DFT results

Sr₂HfSe₄ [I4/mmm, no. 139] | PBEsol | formation energy per atom -1.61 eV atom⁻¹
InAl2As3 [I-4m2] | PET-OMAD-S (machine-learned potential) | mean atomic volume 24.5 Å³/atom
BiInSe₃ [P2₁/m, no. 11] | PBEsol (remark: doubtful) | relative permittivity εr (electronic contribution, averaged over directions) 13.82 | directionally averaged long-wavelength refractive index 3.718
CaHfV₂O₈ [I4̄m2, no. 119] | PBEsol | static dielectric constant ε0 14.6
wurtzite BeO [P63mc], -2.25% uniaxial strain along [0001] | r2SCAN | avg. transverse strain εT 0.369 %
AuPd₂Sn₂Sb [R3̄m, no. 166] | rMS-RPBEl | mean atomic volume 21.6 Å³/atom
TiO₂ [Pna2₁, no. 33], on the lattice of GeO2 | PBEsol+DMFT | theoretical electronic band gap 5.47 eV [experiment: unstrained TiO2 (phase not stated): band gap 3.2 eV (bulk)]
K2CdSiSe4 [I-42m] | r2SCAN | formation energy per atom -1.04 eV atom⁻¹
ordered Mg₀.₂₅Zn₀.₇₅S₀.₂₅Te₀.₇₅ [R3m, no. 160] | TPSSh | theoretical electronic band gap 1.94 eV
Sr₃Lu₂Ag₂O₅Se₂ [I4/mmm, no. 139] | SevenNet-l3i5 (machine-learned potential) | mean atomic volume 18.5 Å³/atom
LiPd₂Au₉ [P3̄m1, no. 164] | OFR2 | density of states N(E) averaged over approximately EF ± 0.4 eV 0.326 states/eV per atom
Hg5SeTe4 [Imm2], on the lattice of Cd5SeTe4 | HSE06 | theoretical electronic band gap 0.00 eV
AlB₂N₂P [I4̄m2, no. 119] | PBEsol on HSE06 bands + SOC | hole drift mobility μp (⊥ c, T = 300 K) 184.0 cm² V⁻¹ s⁻¹ | 300 K hole mobility along the crystallographic c axis 78.38 cm² V⁻¹ s⁻¹ | longitudinal hole mobility μh (along the stress, T = 300 K) 78.38 cm² V⁻¹ s⁻¹ | mean hole mobility transverse to the applied stress at 300 K 184.0 cm² V⁻¹ s⁻¹
GaCl₃ [P1̄, no. 2] | evGW@r²SCAN | theoretical min. direct gap 8.309 eV
ordered Mg₀.₅Cd₀.₅SiSb₀.₅P₁.₅ [P1, no. 1] | r2SCAN | formation energy per atom -0.29 eV atom⁻¹
ZnCd5S4Te2 [P1] | r2SCAN | lowest q = 0 optical phonon frequency ν_opt (minus sign if imaginary) 36.82 cm-1
LaCrO₃ [R3̄c, no. 167] | PBEsol (remark: not the ground state) | mean atomic volume 11.5 Å³/atom [experiment: volume 11.79 Å³/atom (diffraction)]
K2SeSO5 [P1] | HSE06 | mean atomic volume 19.7 Å³/atom
Ag3VSe4 [P-43m] | PBEsol (remark: without LO-TO splitting) | maximum zone-center phonon frequency (no LO-TO splitting) 304 cm-1
rhombohedral LaAlO₃ [R3̄c, no. 167], -0.8% uniaxial strain along [0001] | MS1 | mean atomic volume 10.9 Å³/atom [experiment: unstrained LaAlO3 (R-3c): volume 11.05 Å³/atom (diffraction)]
CdZnSnSe₄ [I4̄, no. 82] | r2SCAN | theoretical electronic band gap 1.33 eV
Ca₂Rh₃P [R3̄m, no. 166] | HSE06 | elastic stiffness coefficient c33 225.7 GPa | elastic stiffness coefficient c44 35.64 GPa | Poisson's ratio νH in the Hill approximation 0.320 | polycrystalline longitudinal sound velocity 5.436 km s⁻¹ | transverse acoustic velocity vT in polycrystalline form 2.798 km s⁻¹ | Debye characteristic temperature from elastic data 365.5 K
ordered Mg₀.₅Zn₀.₅O [P4̄m2, no. 115], -2% biaxial strain in the (001) plane | PET-OMat-S (machine-learned potential) | directionally averaged lattice thermal conductivity κL at 300 K 30.75 W/m·K | phonon thermal conductivity perpendicular to the c-axis at 300 K 35.16 W/m·K | c-axis lattice thermal conductivity at 300 K 21.92 W/m·K | isotopically pure lattice thermal conductivity κ_pure at 300 K, averaged over x, y and z 32.91 W/m·K
ScYSe3 [P21/m], on the lattice of ScBiSe3 | HSE06 | theoretical min. direct gap 2.118 eV